B2 CsCl (+1.5% (110) biaxial strain, out-of-plane dimension fixed) was studied in DFT-PBE (remark: without LO-TO splitting), where its highest zone-center phonon equals 71 cm⁻¹. Experiment gives CsCl (Pm-3m) a highest zone-centre phonon of 101 cm⁻¹ (film, far-infrared transmission).

Within PBE+D3(BJ), W$_{3}$SnSSe$_{7}$ (P3m1) is found to have a density of 8.434 g/cm³, a mean distance to the nearest neighbour of 2.586 Å, a lattice constant a of 3.304 Å, a lattice constant c of 26.13 Å and a mean distance from the Sn site to its 6 nearest neighbours of 2.795 Å.

ZrSi$_{2}$ (Cmcm) was studied in PET-OMat-S (machine-learned potential), where its volume equals 16.8 Å³ per atom. Measurements on it find a volume of 16.79 Å³/atom (diffraction).

Within DFT-PBEsol, ordered Sr$_{0.5}$Ca$_{0.5}$TiO$_{3}$ (Fm$\bar{3}$m) is found to have a bulk modulus of 188 GPa.

Within DFT-PBEsol, MnCo7 (P4/mmm) (+1% biaxial strain in the (001) plane) is found to have a strain normal to the (001) plane of -1.522 %.

T2-Mo$_{5}$B$_{2}$Si was studied in DFT-PBEsol, where its formation energy equals -0.46 eV per atom.

Within DFT (LDA), Bi$_{8}$Se$_{3}$P (P3m1) is found to have a density of states within about 0.4 eV of the Fermi level of 0.550 states/eV per atom.

Within DFT (LDA), Nb$_{2}$CuAl (Pmmm) ((001) biaxial strain, ε = +1%) (remark: doubtful) is found to have a mean Fermi velocity of 3.435 10⁵ m/s.